Simulation summary

Q: What does r2SCAN give for the (1 3 1) surface plane of O2ZnZr4 (Cmcm)?
A: The surface energy γ is 1.60 J/m2.

Measurements on Ni2TiAl (Fm-3m) find a density of 6.38 g/cm³ (DO3).
Task: estimate the r2SCAN result for Ni2TiAl (Fm-3m).
Answer: density 6.39 g cm⁻³, energy above the convex hull of competing phases -53 meV per atom, cohesive energy Ec 5.03 eV/atom and DOS at EF 0.83 per eV per atom

Q: What does HSE06 give for As4Si3 (P-43m)?
A: The calculated VBM–CBM gap is 0.93 eV.

Q: What does r2SCAN give for Co4Mn3Si (Im-3m)?
A: The density is 7.95 g cm⁻³, the energy above the convex hull of competing phases is 54 meV per atom, the cohesive energy Ec is 4.44 eV/atom and the DOS at EF is 0.43 per eV per atom.

Task: estimate the r2SCAN+U result for F6Mn2Sr (Pbcn).
Answer: maximum local moment m_max 4.19 Bohr magnetons, magnetisation μ0M 0.00 T and min(E_non-FM) − EFM -7 meV per magnetic atom

Task: estimate the r2SCAN result for NaNbO2 (P6_3/mmc).
Answer: formation energy from the elements -2.47 eV/atom

Experimentally, MgMoN2 (P63/mmc) has a volume of 9.68 Å³/atom (298 K, diffraction).
Q: What does r2SCAN give for rocksaline MgMoN2?
A: The cell volume per atom is 9.6 Å3/atom.

Task: estimate the HSE06 result for Ca2O3Zn (Cmc2_1).
Answer: calculated direct band gap 4.20 eV

Task: estimate the r2SCAN result for La6MoO12 (R-3).
Answer: shear modulus μ 54 GPa and Young's modulus E 141 GPa

Task: estimate the r2SCAN result for BaO3Tc (Pm-3m).
Answer: maximum local moment m_max 1.49 Bohr magnetons, magnetisation μ0M 0.00 T and min(E_non-FM) − EFM -413 meV per magnetic atom

Task: estimate the r2SCAN+rVV10 result for SSe7Zn8 (F-43m).
Answer: shear modulus μ 30 GPa and Young's modulus E 79 GPa

Task: estimate the r2SCAN+U result for SrPbMnS4 (Fdd2).
Answer: cell volume per atom 26.2 Å3/atom

In experiments on AlSb (F-43m), the cohesive energy is 165 kcal/mol, or 3.58 eV per atom (zincblende).
Q: What does diffusion Monte Carlo on cohesion (with LDA's fixed nodes) give for cubic AlSb?
A: The atomisation energy per atom calculated with diffusion QMC is 3.36 eV/atom.

Q: What does r2SCAN+rVV10 give for CdMgTe4Zn2 (I-42m)?
A: The shear modulus μ is 18 GPa and the Young's modulus E is 47.1 GPa.

Task: estimate the PBEsol+DMFT at 600 K with a fixed double counting, paramagnetic result for NNiSr (Pnma).
Answer: DMFT gap in the paramagnetic phase 0.0 eV, DMFT mass renormalization 1.83, Sommerfeld parameter γ per f.u. in dynamical mean-field theory (DMFT) 9.9 mJ/(mol K²), largest single-axis instantaneous local moment from dynamical mean-field theory 1.10 Bohr magnetons and maximum persistent local magnetic moment along one axis in the paramagnetic state (DMFT) 0.29 Bohr magnetons

Q: What does r2SCAN give for GeSiTi (Cmcm) (substrate: diamond(001))?
A: The lattice-mismatch strain for the best simple fit to a diamond(001) substrate is 1.3 % and the minimum coincidence cell area on a diamond(001) substrate for lattice mismatch up to 2% is 13 Å².

Q: What does r2SCAN give for the (1 1 0) surface plane of Fe3In3Sn4 (Im-3m) (remark: perhaps lowered by a distortion)?
A: The surface energy γ is 0.77 J/m2.

Q: What does r2SCAN give for Ge2NiTh2Zn (Pmm2)?
A: The density is 9.69 g cm⁻³, the energy above the convex hull of competing phases is -6 meV per atom, the cohesive energy Ec is 5.05 eV/atom and the DOS at EF is 0.62 per eV per atom.

Task: estimate the r2SCAN result for K2NiF4-type Ca2GeO4.
Answer: formation energy from the elements -2.70 eV/atom

Q: What does r2SCAN give for Ga3AlN4 (Pm)?
A: The magnetic moment is 0.00 μB per atom.

Q: What does r2SCAN give for the (1 0 0) surface plane of C4RhSc3 (C2/m)?
A: The E_vac − EF is 3.44 eV.

Task: estimate the r2SCAN, quasi-harmonic to first order result for α-AlNaO2 (R-3m).
Answer: mean linear thermal expansion coefficient at 300 K from r2SCAN 11.0 ×10⁻⁶ K⁻¹, average linear thermal expansion coefficient from 300 to 1000 K calculated with r2SCAN 13.2 ×10⁻⁶ K⁻¹, average Grüneisen parameter at 300 K (r2SCAN) 1.48 and r2SCAN thermal pressure coefficient at 300 K 4.67 MPa/K

Q: What does AFQMC on cohesion (against r2SCAN+rVV10) give for Al2MgSe4 (I-4)?
A: The AFQMC correction to the cohesive energy is -0.08 eV/atom.

Task: estimate the r2SCANh result for Bi2NiO6 (P42/mnm) (remark: the magnetic order is undecided).
Answer: maximum local moment m_max 1.68 Bohr magnetons and magnetisation μ0M 0.00 T

Task: estimate the DD-RSH-CAM with spin-orbit coupling result for HgCd2Se2S (Cmc21).
Answer: calculated VBM–CBM gap 1.50 eV

Q: What does r2SCAN give for the (3 1 -2) surface plane of monoclinic Cr5Te8 (C2/m)?
A: The E_vac − EF is 5.01 eV.

Task: estimate the r2SCAN result for rock-salt LuSe (Fm-3m).
Answer: magnetic moment 0.00 μB per atom

Q: What does r2SCAN give for Ba3Ag4As4 (Immm)?
A: The density is 6.93 g cm⁻³, the energy above the convex hull of competing phases is 42 meV per atom, the cohesive energy Ec is 3.38 eV/atom and the DOS at EF is 0.11 per eV per atom.

Q: What does r2SCAN give for Ba2MgSi2O7 (P-421m)?
A: The shear modulus μ is 44 GPa and the Young's modulus E is 113 GPa.

Task: estimate the a photovoltaic cell's simulation (drift-diffusion, with HSE06's gap and AMSET on r2SCAN's bands) result for Ba2AgInP2F2 (P-4m2).
Answer: power conversion efficiency (PCE) under sunlight 5.9 %, fill factor (FF) under sunlight 58 %, short-circuit current density Jsc normalized to solar irradiance 340 mA/W and Voc under sunlight 0.30 V

Task: estimate the r2SCAN result for the (0 0 1) surface plane of orthorhombic GeNi (treated as non-magnetic).
Answer: E_vac − EF 4.55 eV

Q: What does r2SCAN give for Be5Pd (F-43m)?
A: The shear modulus μ is 142 GPa and the Young's modulus E is 325 GPa.